BaLaO₆Ti₂ (P4/mmm, #123), Y atom occupying a Ba lattice site, 1 in 4 by hybrid DFT (HSE06) -> DOS near E_F (about ±0.4 eV) 0.254 states/eV per atom
HfNbO₈Ti₂ (Cmmm, #65) by DFT-PBEsol -> DOS near E_F (about ±0.4 eV) 0.475 states/eV per atom, spin polarisation of the electronic states near the Fermi level 26.49 %, G_VRH 100.5 GPa, aggregate Young's modulus Y (VRH) 262.2 GPa, highest spin moment of any atom 0.203 Bohr magnetons, isotropic Poisson ratio (VRH) 0.305
Ba2CuO2F2 (I4/mmm), neutral O interstitial, 35-atom cell by hybrid DFT (HSE06) -> DOS near E_F (about ±0.4 eV) 0.099 states/eV per atom
AlTi₃ (Pm3̄n, #223), Cd atom occupying an Al lattice site, 1 in 8 by OFR2 -> DOS near E_F (about ±0.4 eV) 1.398 states/eV per atom
BaIrRhSn₂ (P4/nmm, #129), neutral Ir-on-Rh antisite defect, 30-atom cell by hybrid DFT (HSE06) -> DOS near E_F (about ±0.4 eV) 0.519 states/eV per atom
NiZr₃ (Cmcm, #63) by DFT (r2SCAN) -> DOS near E_F (about ±0.4 eV) 1.044 states/eV per atom
Co₂Sc (P6₃/mmc, #194) by DFT (r2SCAN) -> DOS near E_F (about ±0.4 eV) 0.892 states/eV per atom, spin polarisation of the electronic states near the Fermi level -47.53 %, highest spin moment of any atom 1.687 Bohr magnetons
AuInNiSn (P3m1, #156), neutral missing Ni atom (next to 2 Au and 6 Sn), 36-atom cell by HISS -> DOS near E_F (about ±0.4 eV) 0.377 states/eV per atom
NbSe₂ (P6₃/mmc, #194), Br atom occupying a Se lattice site (site 2 of 2), 1 in 32 by HSE06+D3(BJ) (remark: doubtful: the cells may differ in a second way, such as a distortion that only some of them made, so their differences needn't come from the stated change) -> DOS near E_F (about ±0.4 eV) 0.403 states/eV per atom
BaGaPtSn₂ (I4mm, #107), Eu atom occupying a Ba lattice site, 1 in 5 by PBEsol+SOC -> DOS near E_F (about ±0.4 eV) 0.536 states/eV per atom, total spin moment m_s of the cell 6.742 Bohr magnetons, highest spin moment of any atom 6.503 Bohr magnetons, largest single-atom μ_orb (magnitude) 0.391 Bohr magnetons
SiZr₂ (I4/mcm, #140), Ni atom occupying a Zr lattice site, 1 in 16 by optB88-vdW -> DOS near E_F (about ±0.4 eV) 0.703 states/eV per atom
Co₄MoNb (R3̄m, #166), neutral missing Co atom (site 1 of 3), 36-atom cell by hybrid DFT (HSE06) -> DOS near E_F (about ±0.4 eV) 0.518 states/eV per atom, spin polarisation of the electronic states near the Fermi level 6.91 %, total spin moment m_s of the cell 47.9 Bohr magnetons, highest spin moment of any atom 2.133 Bohr magnetons
Ag₅Pd₂ (C2/m, #12), neutral missing Pd atom, 28-atom cell by r²SCAN+SOC -> DOS near E_F (about ±0.4 eV) 0.265 states/eV per atom
rock-salt CrN by optB86b-vdW (remark: not the ground state) -> DOS near E_F (about ±0.4 eV) 1.001 states/eV per atom, spin polarisation of the electronic states near the Fermi level 49.51 %, highest spin moment of any atom 1.981 Bohr magnetons [observed: ordered moment = 2.4 μB (for Cr, in the orthorhombic phase below the Néel point, by neutron diffraction)]
HfInNb (I4mm, #107), neutral missing In atom, 27-atom cell by DFT (r2SCAN) -> DOS near E_F (about ±0.4 eV) 0.801 states/eV per atom
Cu₄HfZn₄ (I4/mmm, #139) by DFT (LDA) -> DOS near E_F (about ±0.4 eV) 0.344 states/eV per atom
Al₂CrCuIr₂Zr₂ (P4̄m2, #115) by DFT-PBEsol -> DOS near E_F (about ±0.4 eV) 0.503 states/eV per atom, spin polarisation of the electronic states near the Fermi level -35.02 %, highest spin moment of any atom 1.779 Bohr magnetons
Ag₃Pd (Pmmn, #59), neutral missing Ag atom (site 1 of 2), 32-atom cell by DFT-PBEsol -> DOS near E_F (about ±0.4 eV) 0.282 states/eV per atom
Hf3TiTa4Cr4 (P2/m) by DFT (r2SCAN) -> DOS near E_F (about ±0.4 eV) 0.944 states/eV per atom, E_mix (ref. TiTaCr and HfTaCr, both Imma) 6.006 meV per atom
Co₅IrV₆ (Immm, #71) by DFT (r2SCAN) -> DOS near E_F (about ±0.4 eV) 0.725 states/eV per atom, spin polarisation of the electronic states near the Fermi level 68.92 %, highest spin moment of any atom 1.567 Bohr magnetons
AgGaZn₂ (R3m, #160), In atom occupying a Zn lattice site (site 1 of 2), 5.56% In by DFT (LDA) -> DOS near E_F (about ±0.4 eV) 0.279 states/eV per atom
HfPd4In3 (I4/mmm), neutral Pd-on-Hf antisite, 32-atom cell by hybrid DFT (HSE06) -> DOS near E_F (about ±0.4 eV) 0.276 states/eV per atom
CaTi2O4 (Cmcm), Ag substituting for Ca, 1 in 6 by DFT (r2SCAN) -> DOS near E_F (about ±0.4 eV) 0.400 states/eV per atom
Hf5AlSn2 (C2/c), Sc substituting for Hf (15-fold site), 1 in 20 by rev-vdW-DF2 -> DOS near E_F (about ±0.4 eV) 0.834 states/eV per atom
Ag₄BaMg₆ (P6̄m2, #187) by r²SCAN+SOC -> DOS near E_F (about ±0.4 eV) 0.514 states/eV per atom
Cu₂SbTi (P4/mmm, #123), neutral Ti-on-Sb antisite defect, 32-atom cell by hybrid DFT (HSE06) -> DOS near E_F (about ±0.4 eV) 0.474 states/eV per atom
Bi₃Ga (Pm3̄m, #221) by DFT (LDA) -> DOS near E_F (about ±0.4 eV) 0.544 states/eV per atom
GeNi₆Ti (P4/mmm, #123), neutral missing Ge atom, 32-atom cell by hybrid DFT (HSE06) -> DOS near E_F (about ±0.4 eV) 0.523 states/eV per atom
Hf₂NbO₈Ti (P1, #1) by hybrid DFT (HSE06) -> DOS near E_F (about ±0.4 eV) 0.063 states/eV per atom, spin polarisation of the electronic states near the Fermi level 76.75 %, highest spin moment of any atom 0.677 Bohr magnetons
HfTe3 (P21/m) by DFT (r2SCAN) -> DOS near E_F (about ±0.4 eV) 0.277 states/eV per atom
Mo₃Se₇TaTe (P1, #1), P atom occupying a Se lattice site (site 1 of 7), 1 in 14 by GAM -> DOS near E_F (about ±0.4 eV) 0.421 states/eV per atom
In₅Sc₃ (Cmmm, #65), neutral missing In atom (site 2 of 3), 32-atom cell by DFT-PBEsol -> DOS near E_F (about ±0.4 eV) 0.680 states/eV per atom